Calculated properties

With DFT (LDA), we obtain for Sn₂C₃Si₃ [P3m1, no. 156] a density of states within about 0.2 eV of the Fermi level of 0.213 states/eV per atom.
With DFT-PBEsol, we obtain for Y₅GaN₆ [P6̄m2, no. 187] a volume of 16.0 Å³ per atom.
With CHGNet 0.3.0 (machine-learned potential), we obtain for stannite ZnCu₂GeSe₄ [I4̄2m, no. 121] a volume of 22.6 Å³ per atom. Experimentally, ZnCu2GeSe4 (I-42m) has a volume of 21.73 Å³/atom (diffraction).
With DFT-PBE, we obtain for Zn₁₀CdCa [P6/mmm, no. 191] a volume of 17.7 Å³ per atom.